Task: estimate the GGA-PBE result for tetragonal Lu$_2$Os (I4/mmm, #139).
Answer: formation energy -0.28 eV per atom

Q: What does r²SCAN give for triclinic Ba$_2$Ag$_{10}$S$_7$ (P1, #1)?
A: The density is 6.33 g/cm³, the energy above competing phases is 26 meV/atom and the cohesive energy is 3.42 eV/atom.

Q: What does GGA-PBE give for cubic Pa$_3$U (Pm$\bar{3}$m, #221)?
A: The formation energy is 0.10 eV per atom.

Task: estimate the HSE06 result for monoclinic YNbN$_2$Br$_2$ (P2/c, #13).
Answer: calculated band gap 2.86 eV

In experiments on ZrGe2 (Cmcm), the volume is 17.78 Å³/atom (diffraction).
Task: estimate the r²SCAN result for orthorhombic ZrGe$_2$ (Cmcm, #63).
Answer: volume 18.2 Å³ per atom

Q: What does r²SCAN give for monoclinic Cs$_2$W$_2$O$_7$ (C2/c, #15)?
A: The volume is 22.2 Å³ per atom.

Q: What does GGA-PBEsol give for orthorhombic CaMgSi (Pnma, #62)?
A: The density is 2.29 g/cm³ and the states at Fermi level is 0.06 per eV per atom.

Q: What does r²SCAN give for Na5ICl4 (I4/m)?
A: The density is 2.60 g/cm³, the energy above competing phases is 33 meV/atom and the cohesive energy is 3.13 eV/atom.

Q: What does r²SCAN give for the (103) surface of AuTh2N2 (I4/mmm)?
A: The surface energy is 0.89 J/m².

Q: What does r²SCAN give for AlSi5As8 (P-42m)?
A: The volume is 21.9 Å³ per atom.

Q: What does r²SCAN+rVV10 give for triclinic CsInHf$_2$O$_6$ (P$\bar{1}$, #2)?
A: The volume is 16.8 Å³ per atom.

Task: estimate the the study of a defect in DD-RSH-CAM (on r²SCAN's structures) result for V$_{N}$ in trigonal MgBe$_2$N$_2$ (P$\bar{3}$m1, #164).
Answer: anion vacancy's donor level below the conduction-band bottom, by DD-RSH-CAM 1.48 eV, defect's acceptor level by DD-RSH-CAM, above the valence-band top 5.14 eV and defect's deepest level by DD-RSH-CAM, from the nearer band edge 1.48 eV